MnSO4 [Cmcm], +1.5% biaxial strain in the (100) plane | PBE | cell volume per atom 13 Å3/atom [measured: unstrained MnSO4 (Cmcm): volume 12.09 Å³/atom (diffraction)]
EuAgO2 [R-3m] | PBE | cell volume per atom 18 Å3/atom
MnInGaO4 [R3m] | PBE (remark: not the ground state) | cell volume per atom 13 Å3/atom
Fe3Co2Ni [P4/mmm], ε_biax = -1.5% in the (001) plane | PET-OMat-S (machine-learned potential) | cell volume per atom 11 Å3/atom
ordered Mg0.5Zn0.5O [Cm] | rigid-ion Morse (force field) | cell volume per atom 12 Å3/atom
TiSi2O6 [C222] | SevenNet-0+D3(BJ) (machine-learned potential) | cell volume per atom 16 Å3/atom
Ba3Sn2Te7 [I4/mmm] | PBEsol | cell volume per atom 36 Å3/atom
titanium mononitride, at p = 3 GPa | revPBE | cell volume per atom 10 Å3/atom [measured: TiN (Fm-3m) at ambient pressure: volume 9.49 Å³/atom (diffraction)]
HfTaC [P3m1] | r2SCAN | cell volume per atom 15 Å3/atom
RbKMnF4 [I4mm] | CHGNet 0.3.0+D3(BJ) (machine-learned potential) | cell volume per atom 17 Å3/atom
AsTe [Fm-3m] | rev-vdW-DF2 | cell volume per atom 27 Å3/atom
cobalt monosilicide [F-43m] | PBE | cell volume per atom 16 Å3/atom
Na2TaNbO6 [P4/mmm] | PET-OMat-S (machine-learned potential) | cell volume per atom 13 Å3/atom
Hf2NbN3 [I4/mmm], uniaxially strained by +1.2% along [001] | PBEsol | cell volume per atom 11 Å3/atom
Ge3Si5C5Sn3 [R3m], ε_biax = +1.5% in the (0001) plane | PBE | cell volume per atom 17 Å3/atom
MgZnSi2N4 [Pc], ε_biax = +2% in the (001) plane | PBE | cell volume per atom 11 Å3/atom